First-principles data

crystal, space group, method, mean atomic volume of the structure optimised with a machine-learned potential and not with DFT [Å³ per atom], "MLIP formation energy (MLIP-relaxed structure, no DFT relaxation) [eV/atom]", "ML-potential decomposition energy (negative if stable, structure relaxed by the potential and not by DFT) [meV per atom]", expt.
orthorhombic Bi₄O₇, Cmcm, "a learned potential, on a structure that the potential relaxed and DFT didn't", 14.63, -1.055, 46, Bi4O7 (P-1): volume 15.47 Å³/atom (diffraction)
AlHf4N5, P3m1, "a learned potential, on a structure that the potential relaxed and DFT didn't", 11.50, -1.676, 174, -
tetragonal SrSc₂Zr₂Sb₂S, P4/mmm, "a learned potential, on a structure that the potential relaxed and DFT didn't", 23.50, -1.181, 61, -
Ge, Cmmm, "a learned potential, on a structure that the potential relaxed and DFT didn't", 23.56, 0.059, 59, Ge (Fd-3m): volume 22.63 Å³/atom (diffraction)
orthorhombic TaWCo₂SiB, Pmc2₁, "a learned potential, on a structure that the potential relaxed and DFT didn't", 11.60, -0.454, 89, -
monoclinic YTi₈O₆, P2/m, "a learned potential, on a structure that the potential relaxed and DFT didn't", 12.70, -2.314, 87, -
orthorhombic YZrGe₂, Pmn2₁, "a learned potential, on a structure that the potential relaxed and DFT didn't", 20.27, -0.890, 27, -
triclinic La₂Y₇Al₇O₂₄, P1̄, "a learned potential, on a structure that the potential relaxed and DFT didn't", 10.85, -3.723, 86, -
orthorhombic Ti₃Mo₄PtB₈, Pmmm, "a learned potential, on a structure that the potential relaxed and DFT didn't", 10.17, -0.731, 34, -
trigonal Zr₃₃PtAg₃Au₈C₃₀, P3̄, "a learned potential, on a structure that the potential relaxed and DFT didn't", 13.87, -0.868, 52, -
KScGe, P4/nmm, "a learned potential, on a structure that the potential relaxed and DFT didn't", 29.67, -0.459, 106, -
tetragonal Ti₄TaW₃Hg₂, P4mm, "a learned potential, on a structure that the potential relaxed and DFT didn't", 16.98, -0.024, 128, -
Sr2Ca3V3O13, P-3, "a learned potential, on a structure that the potential relaxed and DFT didn't", 13.93, -2.998, -6, -
monoclinic CaCu₂TiO₄, P2/c, "a learned potential, on a structure that the potential relaxed and DFT didn't", 12.99, -2.302, 62, -
hexagonal MgReN₂, P6₃/mmc, "a learned potential, on a structure that the potential relaxed and DFT didn't", 9.61, -0.351, 85, -
hexagonal WMoN₃, P6₃mc, "a learned potential, on a structure that the potential relaxed and DFT didn't", 10.82, 0.014, 404, -
triclinic Sr₇CuPd₈F₄₈, P1̄, "a learned potential, on a structure that the potential relaxed and DFT didn't", 14.38, -2.282, 40, -
triclinic Ga₉O₁₀, P1̄, "a learned potential, on a structure that the potential relaxed and DFT didn't", 11.55, -1.800, 204, -
trigonal Zr₂NbHg₂N₂, P3̄m1, "a learned potential, on a structure that the potential relaxed and DFT didn't", 16.00, -1.025, 85, -
triclinic Cu₁₇S₈, P1, "a learned potential, on a structure that the potential relaxed and DFT didn't", 14.80, -0.168, 64, -
rhombohedral La₂Sc₂HfN₅, R3̄m, "a learned potential, on a structure that the potential relaxed and DFT didn't", 13.71, -1.736, 113, -